Calculated properties

Compound, Symmetry, Case, Theory, Remark, Result, measured
Ti₈CO₄, P4̄m2, -, r2SCAN+rVV10, -, volume 11.4 Å³/atom, -
Mg2ZrSn, P4/mmm, -, DFT-r2SCAN, -, volume 21.2 Å³/atom, -
Sm₂Te₃, Immm, -, DFT-HSE06, 4f levels left out, theoretical band gap 1.10 eV, Sm2Te3 (Pnma): band gap 0.7 eV
MgIn₂Te₄, I4̄, -, DFT-HSE06, -, formation energy -0.63 eV/atom, -
Zn7Be8ReS16, P1, -, DFT-r2SCAN, -, formation energy -0.91 eV/atom, -
tetragonal YOF, P4/nmm, -, "PBEsol ΔSCF, scaled to measurement", -, estimated energy of Ce³⁺'s lowest 4f-5d absorption 3.52 eV, -
Sc5S2, C2/c, -, r2SCAN+rVV10, -, magnetic moment 0.00 μB/atom, -
GeSeS, P21/c, (100) surface, "HSE06, as a correction to r2SCAN+rVV10", -, ionisation energy by HSE06 6.53 eV; electron affinity by HSE06 at the most stable face 3.91 eV, -
NiIr2, I4/mmm, -, DFT-r2SCAN, -, density 18.80 g/cm³; energy above competing phases 55 meV/atom; cohesive energy 6.26 eV/atom; states at Fermi level 1.00 per eV per atom, -
Cs₂PSe₅, P1̄, -, r2SCAN+rVV10, -, density 4.15 g/cm³; energy above competing phases 1 meV/atom; cohesive energy 3.11 eV/atom, -
MgCdTe₂, Pmn2₁, -, r2SCAN+rVV10, -, shear modulus 13 GPa; Young's modulus 36 GPa, -
BaPbSi₂O₆, P2₁, (100) surface, DFT-r2SCAN, -, surface energy 0.58 J/m2, -